barite-type BaCrO4: calculated and measured properties

Volume. Calculations give 15.4 Å³/atom with r2SCAN+U, 15.32 Å³/atom with rev-vdW-DF2, 16.59 Å³/atom with vdW-DF2, 15.43 Å³/atom with revTPSS, 15.08 Å³/atom with PET-OMAD-S (machine-learned potential), 16.23 Å³/atom with B3LYP, 16.02 Å³/atom with PBE, 15.1 Å³/atom with vdW-DF-cx, 15.79 Å³/atom with revPBE+D3, 15.57 Å³/atom with PBE0, 14.24 Å³/atom with LDA, 15.4 Å³/atom with r2SCAN, 15.61 Å³/atom with HSE06 and 14.88 Å³/atom with HSEsol. Measurements give 15.38 Å³/atom (diffraction).

Formation energy. Calculations give -2.69 eV/atom with optB88-vdW, -2.606 eV/atom with optB86b-vdW, -2.26 eV/atom with PBE0, -2.328 eV/atom with revPBE, -2.615 eV/atom with SCAN, -2.583 eV/atom with r2SCAN, -2.387 eV/atom with revTPSS, -2.627 eV/atom with rVV10, -2.447 eV/atom with PBE, -2.485 eV/atom with PBEsol, -2.322 eV/atom with HSEsol, -2.703 eV/atom with LDA, -2.623 eV/atom with r2SCAN+D4 and -2.247 eV/atom with HSE06. Measurements give -1446 kJ/mol, or -2.4978 eV/atom (formation enthalpy, 298 K).

Density. Calculations give 4.65 g/cm³ with r2SCAN+rVV10, 4.55 g/cm³ with r2SCAN, 4.492 g/cm³ with HSE06 and 4.55 g/cm³ with r2SCAN+U. Experiment gives 4.498 g/cm³ (orthorhombic, 288 K) and 4.5 g/cm³ (orthorhombic, 298 K).

Band gap. Calculations give 2.74 eV with rVV10, 3.23 eV with r2SCAN, 4.39 eV with HSE06, 5.35 eV with GW (G₀W₀@r2SCAN), 3.71 eV with PBEsol-1/2, on the r2SCAN structure, 3.70 eV with mTASK, on the r2SCAN structure, 4.56 eV with HSE06+D3, 4.76 eV with B3LYP, 3.20 eV with MS2, 3.51 eV with TASK, 3.24 eV with r2SCAN+U, 2.90 eV with revPBE+D3, 6.32 eV with DD-RSH-CAM with spin-orbit coupling, on the r2SCAN structure and 2.87 eV with PBE. In the lab it is 2.6 eV and 2.63 eV (powder, UV-visible diffuse reflectance).

Bulk modulus. Calculations give 58.5 GPa with LAK, 53.5 GPa with vdW-DF-cx, 55 GPa with optB86b-vdW, 55 GPa with r2SCAN+U, 56.3 GPa with r2SCAN0, 56.4 GPa with rVV10, 57.4 GPa with r2SCAN+D3, 55.3 GPa with vdW-DF3-opt2, 54.7 GPa with optB88-vdW, 55.5 GPa with r2SCANh, 53.7 GPa with rev-vdW-DF2, 54.9 GPa with r2SCAN, 55.7 GPa with HSE06+D3 and 59.5 GPa with r2SCAN+rVV10. In the lab it is 53 GPa (high-pressure X-ray diffraction in methanol-ethanol) and 53.3 GPa (powder, synchrotron X-ray diffraction in a diamond-anvil cell with helium).